{"formula": "NiAuCu2In2", "sg": "P3m1", "xc": "SevenNet-0 (machine-learned potential)", "cell volume per atom [A^3/atom]": 15.7}
{"formula": "MoPb2", "sg": "P6222", "xc": "DFT (PBEsol)", "bulk modulus K [GPa]": 105}
{"formula": "γ′-Fe3NiN", "xc": "r2SCAN meta-GGA", "remark": "doubtful: the result may have an error that comes from the set-up or the analysis", "largest atomic spin magnetic moment [Bohr magnetons]": 2.625}
{"formula": "V2TaNbO8", "sg": "Imm2", "case": "-2.4% uniaxial strain along [010]", "xc": "DFT (PBE)", "longest V–X distance (X = first-shell neighbor) [Å]": 2.055, "mean transverse normal strain [%]": 0.487}
{"formula": "baddeleyite (zirconia)", "case": "-1% (010) biaxial strain", "observed": "unstrained ZrO2 (P21/c): band gap 5.5 eV", "xc": "HSE06@PBE", "computed bandgap [eV]": 5.53}
{"formula": "TaNb5C2N4", "sg": "C2/m", "xc": "DFT (PBE)", "computed bandgap [eV]": 0.00}
{"formula": "WC-type molybdenum mononitride", "case": "+3% (0001) biaxial strain, out-of-plane dimension fixed", "xc": "DFT (PBEsol)", "remark": "without LO-TO splitting", "maximum zone-center phonon frequency (no LO-TO splitting) [1/cm]": 451}
{"formula": "Ag3Cu3Sn2", "sg": "Pm", "xc": "DFT (PBEsol)", "cell volume per atom [A^3/atom]": 16.1}
{"formula": "wurtzite aluminum antimonide", "case": "+1.2% (0001) biaxial strain", "xc": "DFT (PBE)", "strain energy [meV atom⁻¹]": 2.948, "mean in-plane stress σ∥ (positive = tensile) [GPa]": 1.308}
{"formula": "ScBi2FeO6", "sg": "R3", "case": "+2.25% (0001) biaxial strain", "xc": "LDA+U", "remark": "not the ground state", "largest atomic spin magnetic moment [Bohr magnetons]": 4.205}
{"formula": "rhodochrosite (MnCO3)", "sg": "R-3c", "case": "+1% uniaxial strain along [11-20]", "xc": "DFT (PBEsol)", "total magnetic moment per atom [μB per atom]": 0.00}
{"formula": "half-Heusler TiPtGe", "sg": "F-43m", "case": "+1.6% (001) biaxial strain, out-of-plane dimension fixed", "xc": "DFT (PBEsol)", "mean nearest-neighbor separation [Å]": 2.590, "shortest Pt nearest-neighbour distance [Å]": 2.590, "longest Pt–X distance (X = first-shell neighbor) [Å]": 2.590}
{"formula": "Ba2SbTaO6", "sg": "R-3", "xc": "DFT (PBEsol)", "D_calc [g cm⁻³]": 7.391, "mean nearest-neighbor separation [Å]": 2.164, "unit-cell parameter a [Å]": 6.011, "unit-cell edge length c [Å]": 14.50, "mean bond length between the Sb site and its 6 nearest neighbours [Å]": 2.281}
{"formula": "VSSe", "sg": "P-6m2", "xc": "DFT (PBE)", "total magnetic moment per atom [μB per atom]": 0.23}
{"formula": "Ba3ZrPb2O9", "sg": "P-3m1", "xc": "PBE0@PBE", "computed bandgap [eV]": 3.04}
{"formula": "CrTaAs2Cl2", "sg": "P-6m2", "xc": "r2SCAN meta-GGA", "computed bandgap [eV]": 0.00}